First-principles data

r2SCAN+rVV10 run on Ca1 Sr4 Te5 in I4/m finished: net spin moment = 0.00 μ_B/atom
HSE06+D3 run on Ag1 P1 Pt1 S2 in Cmc2_1 finished: enthalpy of formation = -0.45 eV atom⁻¹
r2SCAN+rVV10 run on Ga1 Pr3 Te2 in C2/m (remark: 4f moments left out) finished: net spin moment = 0.00 μ_B/atom
r2SCANh run on Ga3 In1 O6 in Cm finished: computed smallest direct band-gap energy Eg,dir = 3.47 eV, computed Eg^SOC = 3.24 eV, mass per unit volume = 6.03 g/cc, E_compound − E_competing phases = 99 meV/atom; vs experimental value: (In0.25Ga0.75)2O3 (alloy): band gap = 4.55 eV (film); In0.5Ga1.5O3 (alloy, monoclinic beta-Ga2O3 type (dominant), C2/m): band gap = 4.55 eV (film)
DFT-r2SCAN run on B1 Gd1 in Cmcm finished: B0 = 63 GPa
DFT-PBEsol run on Mg3 Ni1 O4 in Pm-3m, temperature: 300, grain: 20 (remark: without scattering by spins) finished: largest eigenvalue of the κl tensor at 300 K (Peierls–Boltzmann equation, DFT-PBEsol) = 33.92 W/(m·K), κl,avg (300 K, isotopically pure, BTE, PBEsol) = 35.97 W/(m·K), PBEsol lattice thermal conductivity κa at T = 300 K from the Peierls–Boltzmann equation = 33.92 W/(m·K), BTE-calculated LTC parallel to the b axis at 300 K using the PBEsol functional = 33.92 W/(m·K), κL along the c axis at 300 K from the phonon BTE with PBEsol = 33.92 W/(m·K)
DFT-HSE06 run on Ga1 Te2 Y1 in P2_1/m finished: computed smallest direct band-gap energy Eg,dir = 1.36 eV
DFT-r2SCAN run on La1 Pd1 Si2(001) slab in Cmcm finished: γ_surf = 1.15 J m⁻²
DFT-r2SCAN run on Al1 Tb4 Zn3 in Im-3m finished: intermediate-to-maximum principal plasma frequency ratio = 1, flat-surface solar absorptance = 47 %, luminous transmittance in daylight (10 nm film) = 22 %, plasmonic quality factor −ε1/ε2 at 633 nm = 0.00, power reflection coefficient at 633 nm = 52 %, reflectance difference between polarizations at 633 nm = 0 points
an optimally tuned hybrid (PBE-based) run on Rb5ErO4 in Pmmn (remark: 4f levels left out) finished: computed optimally tuned hybrid-functional separation between the lowest direct gap and the fundamental gap = 0.01 eV, optimally tuned short-range exact-exchange fraction = 25.1 %, position variance ⟨r²⟩ − ⟨r⟩² of the tuning Wannier function = 1.48 Å²
DFT-r2SCAN run on SrCu2GeSe4 in Ama2 finished: r2SCAN-BTE phonon thermal conductivity at 300 K, maximised over all directions = 1.49 W/(m·K)
Boltzmann equation in the hybrid HSE06, with Ge's mass set to 118.7 run on Ge1 N4 Sn1 Zn2 in Pc, temperature: 300, mass of: Ge, mass: 118.7 finished: average lattice thermal conductivity at 300 K from the Boltzmann transport equation (HSE06, mass of one element changed) = 47.27 W/(m·K), largest eigenvalue of the κl tensor at 300 K (Peierls–Boltzmann equation, HSE06, mass of one species rescaled) = 51.06 W/(m·K), smallest principal value of the HSE06 BTE lattice thermal conductivity tensor at 300 K with the mass of one element artificially altered = 44.94 W/(m·K), κL,max/κL,min at 300 K (HSE06 phonon BTE, mass of one element altered) = 1.14, directionally averaged lattice thermal conductivity of the isotopically pure crystal at 300 K from the Boltzmann transport equation using HSE06, with an altered atomic mass for one element = 52.90 W/(m·K), HSE06-BTE average phonon linewidth normalized by frequency at 300 K with mass substitution on one element = 0.52 %
strained cells' levels (r2SCAN, without spin-orbit coupling) run on Ni2 Sn2 V1 Y1 in R3m finished: deformation potential constant for holes = 1.9 eV
DFT-r2SCAN run on In1 Ni3 Sn2(10-10) slab in P6/mmm, no spin finished: vacuum work function = 4.46 eV
DFT-PBEsol run on Li11 P5 Ti1 in Cm finished: mass per unit volume = 1.82 g/cc, E_compound − E_competing phases = 41 meV/atom
DFT-r2SCAN run on double perovskite Ba2YSbO6 in Fm-3m finished: modulus of rigidity = 86 GPa, Young's modulus E = 216 GPa
DD-RSH-CAM with spin-orbit coupling run on Bi2 Ca1 O4 in C2/m finished: computed E_gap = 3.66 eV
r2SCAN+rVV10, with independent particles run on La3ScO in Pm-3m finished: optical constant k of the film at 193 nm = 1.20, film refractive index at 193 nm = 1.16
DFT-r2SCAN run on spinel ZnIn2O4(100) slab finished: γ_surf = 1.15 J m⁻²
DFT-r2SCAN run on Cs2 In7 Sb1 in P-4m2 finished: net spin moment = 0.00 μ_B/atom
r2SCAN, with independent particles run on Sr2RuTaO6 in P21/c, gap: own, wavelength: 365, period: 100, width: 30, height: 150 finished: film refractive index at 365 nm = 2.62, optical constant k of the film at 365 nm = 0.89
DFT-PBEsol run on Ge1 O6 Sr1 Te1 in P312 finished: enthalpy of formation = -1.89 eV atom⁻¹
r2SCAN+rVV10 run on Ni1 Se4 V2 in C2/m finished: B0 = 77 GPa
r2SCAN's bands fitted to HSE06's (with spin-orbit coupling) run on O8 Sn1 W2 in P2/c finished: Eg used (HSE06+SOC) = 4.34 eV
DFT-r2SCAN run on Cu2 Hg1 S4 Si1 in Pmn2_1 finished: thermal-conductivity-weighted median phonon mean free path at 300 K from r2SCAN BTE calculations = 88.1 nm, isotope-pure κph at T = 300 K, averaged over directions (BTE, r2SCAN) = 1.45 W/(m·K), Γ_4ph/Γ_total of heat-carrying phonons at 300 K (r2SCAN, BTE) = 25.0 %
DFT-r2SCAN run on Ag1 Ba1 Ga1 in P2_13 finished: current spin polarization P (majority minus minority) = 0.00 %, minimum plasma frequency over all directions = 1.59 eV, intraband plasma frequency maximised over crystal directions = 1.59 eV, resistivity scaling figure of merit ρ0 × λ = 70.8 10⁻¹⁶ Ω m², resistivity times electron mean free path along the axis where the product is smallest = 70.8 10⁻¹⁶ Ω m², resistivity scaling figure of merit ρ0 × λ (worst axis) = 70.8 10⁻¹⁶ Ω m²
DFT-r2SCAN run on O12 Y1 Zr5(01-1) slab in P1 finished: γ_surf = 1.33 J m⁻²
DD-RSH-CAM with spin-orbit coupling run on CuAu-ordered GaAlAs2 in P-4m2 finished: computed E_gap = 1.90 eV
r2SCAN, for the best-conducting or the mean polarisation run on Mn6AlSi in P4/mmm (remark: above a zero of ε1 at 0.95 eV that is too damped to count) finished: Epl of the lowest plasmon mode (best-conducting or average polarization) = 18.21 eV
DFT-r2SCAN run on Ca4Cu in C2/m finished: modulus of rigidity = 7 GPa, Young's modulus E = 20 GPa
DFT-HSE06 run on As2 Ca1 O6 in P6_3/mcm finished: computed E_gap = 5.65 eV
r2SCANh, of the electrons alone, at long wavelengths run on Cr1 O4 Sr1 in P2_1/c finished: birefringence Δn = 0.072, refractive index = 1.809; vs experimental value: refractive index = 2.01